| Crystal | Symmetry | System | experiment | Functional | Remark | Result |
|---|---|---|---|---|---|---|
| C<sub>12</sub>H<sub>12</sub>N<sub>2</sub>Te<sub>2</sub> | P-1 | at 2 GPa | - | r2SCAN+D3(BJ) | - | longest center-to-vertex distance in the C coordination polyhedron 1.487 Å; volume change -11.30 % |
| Ti<sub>5</sub>Ir<sub>6</sub>Al | Immm | - | - | MACE-MPA-0 (machine-learned potential) | - | formation energy -0.91 eV/atom |
| Ag2AuCu5 | Amm2 | at 15 GPa | - | r2SCAN meta-GGA | - | optical reflectance for 589 nm light 79.24 %; imaginary part of the refractive index at 589 nm 3.519; imaginary part of the refractive index at 193 nm 1.512 |
| ordered La<sub>4</sub>SbTe<sub>2</sub>Se<sub>0.5</sub>S<sub>0.5</sub> | C2/m | - | - | DFT (PBEsol) | - | N(E) within ~0.4 eV of E<sub>F</sub> 0.539 states/eV per atom; G<sub>H</sub> 31.49 GPa; Young's modulus (Voigt–Reuss–Hill average) 81.21 GPa; Poisson's ratio from the Hill-averaged bulk and shear moduli 0.289; longitudinal wave speed c<sub>L</sub> in a polycrystal 4.021 km s⁻¹; isotropic aggregate V<sub>S</sub> 2.188 km s⁻¹ |
| chalcopyrite AgGaS2 | I-42d | +1% uniaxial strain along [100] | unstrained AgGaS2 (I-42d): band gap 2.6 eV | SOGGA11 | - | calculated energy gap 1.36 eV |
| C2H6Br5SeTa | Cmc21 | at 1 GPa | - | r2SCAN+D3(BJ) | - | volume 18.4 A^3/atom |
| URuIn5 | P4/mmm | - | - | PBEsol+SOC | not the ground state | N(E) within ~0.2 eV of E<sub>F</sub> 1.025 states/eV per atom; maximum local spin moment 1.759 μ_B; magnitude of the largest atomic orbital magnetic moment 2.476 μ_B |
| HgZnSSe | P63mc | - | - | DFT (PBEsol) | doubtful: the gap is so narrow that the bands may be inverted | effective mass of electrons 0.03 m_0 |
| ordered In<sub>0.75</sub>Al<sub>0.25</sub>P<sub>0.5</sub>Sb<sub>0.5</sub> | P3m1 | on the lattice of In3AlAs2Sb2 | - | r2SCAN0 | - | calculated E<sub>g</sub> (direct) 0.701 eV |
| SnO<sub>2</sub> | I-42d | - | SnO2 (P42/mnm): band gap 3.5 eV (n-type electrode) | DFT (PBEsol) | - | calculated energy gap 2.31 eV |
| BaSrCaLaTe<sub>4</sub> | P2/m | - | - | PET-OMat-S (machine-learned potential) | - | volume 36.7 A^3/atom |
| C<sub>10</sub>H<sub>12</sub>O<sub>8</sub> | P-1 | at 3 GPa | C10H12O8 (P-1) at ambient pressure: volume 9.93 Å³/atom (295 K, diffraction) | rVV10 | - | volume 8.3 A^3/atom |
| Sn<sub>3</sub>P<sub>4</sub> | P-43m | - | - | r2SCAN meta-GGA | - | volume 25.2 A^3/atom |
| ZnS | P3m1 | - | ZnS (phase not stated): band gap 3.6 eV (bulk) | GW (G0W0@r2SCAN) | - | calculated energy gap 3.43 eV |
| ZnAl<sub>2</sub>SnO<sub>6</sub> | R3 | R3 order with 77% unlike pairs | - | DFT-LDA | doubtful: it includes the strain energy of another functional's geometry | formation energy -2.59 eV/atom |
| Mn<sub>2</sub>Ge | P6<sub>3</sub>/mmc | -3% uniaxial strain along [0001], other dimensions held | - | PBEsol+DMFT | - | largest paramagnetic-state d-shell local moment at long times 2.481 μ_B; largest unscreened (instantaneous) d-shell local moment 2.909 μ_B |
| ordered In<sub>0.2</sub>Ga<sub>0.8</sub>P<sub>0.4</sub>As<sub>0.6</sub> | Imm2 | - | - | r2SCAN meta-GGA | - | unit-cell parameter a 3.999 Å; b-axis lattice constant 4.008 Å; lattice constant c 28.45 Å; density 4.956 g/cm^3; mean nearest-neighbour (NN) spacing 2.435 Å |
| PdPtFe<sub>6</sub> | P-6m2 | - | - | HSE06 hybrid DFT | - | net spin moment 2.45 μB/atom |
| BaMnOsO<sub>6</sub> | P312 | - | - | PBEsol+U | - | net spin moment 0.56 μB/atom |
| FeCo<sub>2</sub>Ga<sub>3</sub> | P4/mmm | +2% biaxial strain in the (001) plane | - | DFT (PBEsol) | - | N(E) within ~0.2 eV of E<sub>F</sub> 0.690 states/eV per atom; spin polarization ratio near the Fermi energy -25.10 %; maximum local spin moment 0.217 μ_B; avg. in-plane stress (+ = tension) 5.688 GPa |
| Ca<sub>3</sub>Tl<sub>4</sub>Al<sub>2</sub> | C2/m | - | - | PET-MAD-S 1.6 (machine-learned potential) | without LO-TO splitting | highest optical phonon frequency at Γ 231 cm-1 |
| La<sub>4</sub>YZr<sub>3</sub>Bi<sub>2</sub>Sb<sub>2</sub> | C2 | - | - | r2SCAN+D3(BJ)-ATM | - | N(E) within ~0.4 eV of E<sub>F</sub> 1.209 states/eV per atom |
| Li<sub>3</sub>Sn | Fm-3m | - | - | HSE06 hybrid DFT | - | volume 17.4 A^3/atom |
| C5H10N2O7P2 | P-1 | at 2 GPa | - | r2SCAN0 | - | calculated energy gap 7.24 eV |